Calculations on SrSiO3 (R-3, no. 148) with HSE06 yield a calculated energy band gap of 6.9 eV. With LAK, we obtain for Zr5TiSn2 (I4/mmm, no. 139) (+1.5% shear strain between [001] and [110]) a calculated energy band gap of 0.0 eV. With DD-RSH-CAM, we obtain for AlB5N6 (P3m1, no. 156) a calculated energy band gap of 5.6 eV. With SCAN0, we obtain for Li2MgTiSe4 (P2/m, no. 10) (on the lattice of Li2MgZrSe4) a calculated energy band gap of 1.9 eV. With DD-r²SCANH, we obtain for Zn4TaPN6 (Cm) (on the lattice of Zn4AsPN6) a calculated energy band gap of 4.2 eV. With PBEsol+SOC, we obtain for EuZnSi (P6_3/mmc, no. 194) a calculated energy band gap of 0.0 eV. Calculations on CaPdNiP2 (I-4m2, no. 119) with r²SCAN+SOC yield a calculated energy band gap of 0.0 eV. With r²SCAN, we obtain for GeTiO4 (Pmma) (on the lattice of HfTiO4) a calculated energy band gap of 2.4 eV. Calculations on NiAs-type TiSe (-1% biaxial strain in the (11-20) plane) with PBEsol+DMFT yield a calculated energy band gap of 0.0 eV. With r²SCAN, we obtain for IrPdO4 (Cmmm) (+0.75% biaxial strain in the (001) plane) a calculated energy band gap of 0.0 eV. With PBEsol, we obtain for monoclinic Cu2SiS3 (Cc, no. 9) (+3.6% uniaxial strain along [001]) a calculated energy band gap of 0.9 eV. In experiments on unstrained Cu2SiS3 (Cc), the band gap is 2.56 eV (powder). With PBEsol, we obtain for BaCd2AgGe (I4mm, no. 107) a calculated energy band gap of 0.0 eV. With HSE06, we obtain for Sr3Ti2ZrO9 (P-3m1, no. 164) (+2.4% biaxial strain in the (0001) plane) a calculated energy band gap of 3.5 eV. With PBE0, we obtain for ScGaAlN3 (I4mm, no. 107) (+1.6% uniaxial strain along [001], other dimensions held) a calculated energy band gap of 2.8 eV. With HSE06, we obtain for GaAl3N4 (P-4m2, no. 115) (-1.2% biaxial strain in the (001) plane) a calculated energy band gap of 4.4 eV. Experimentally, Al0.75Ga0.25N (alloy, wurtzite, P63mc) has a band gap of 5.25 eV (film, 300 K, deep-UV photoluminescence). Calculations on ZrS2 (R-3m, no. 166) (-1% biaxial strain in the (0001) plane) with v2-sregTM yield a calculated energy band gap of 0.9 eV. Experimentally, ZrS2 (P-3m1) has a band gap of 1.68 eV (n-type). Calculations on Ga2MoWO8F2 (P-4m2) (-1.6% uniaxial strain along [100]) with DSH yield a calculated energy band gap of 6.8 eV. Calculations on Sr4ZnCdP2As2 (Pm) with r²SCAN yield a calculated energy band gap of 0.8 eV. With HSE06, we obtain for CdPtSn2O6 (Cmmm, no. 65) (+1.5% uniaxial strain along [001]) (remark: doubtful) a calculated energy band gap of 0.3 eV. Calculations on NbTaSi2C4 (P3m1) (-2.4% uniaxial strain along [11-20]) with optB88-vdW yield a calculated energy band gap of 0.0 eV. With optB88-vdW, we obtain for Ba4PtPd (C2/m, no. 12) a calculated energy band gap of 0.0 eV. With PBEsol+D3(BJ), we obtain for GeO2 (Fm-3m, no. 225) a calculated energy band gap of 0.0 eV. In experiments on GeO2 (rutile, P42/mnm), the band gap is 4.6 eV. Calculations on Hf3ZrCN3 (Pmm2, no. 25) with r²SCAN yield a calculated energy band gap of 0.0 eV. With HSE06, we obtain for TiTaZnC (R3m, no. 160) a calculated energy band gap of 0.0 eV. Calculations on PbGeSi (C2/m) (on the lattice of SnGeSi) with HSE12+SOC yield a calculated energy band gap of 0.0 eV. Calculations on Y2Ag2ZnHgGa4 (C222, no. 21) with HISS yield a calculated energy band gap of 0.0 eV. With HISS, we obtain for CeSnO4 (P4/mmm, no. 123) (-3% biaxial strain in the (001) plane) a calculated energy band gap of 3.1 eV. Calculations on Au2GeTe3 (Cmc21) with r²SCAN+D3(BJ) (remark: doubtful: the cells may differ in a second way, such as a distortion that only some of them made, so their differences needn't come from the stated change) yield a calculated energy band gap of 0.0 eV. With PBEsol, we obtain for WAl (Pmma) a calculated energy band gap of 0.0 eV. Calculations on ε-TaN (P-62m, no. 189) with LDA yield a calculated energy band gap of 0.0 eV. Experiment gives it a band gap of 0 eV (ε, hexagonal, a metal, no gap). Calculations on Zn5S4Se (R3m, no. 160) with HSE06 yield a calculated energy band gap of 2.7 eV. With LDA, we obtain for HfH2Se2 (C2/m, no. 12) a calculated energy band gap of 0.5 eV.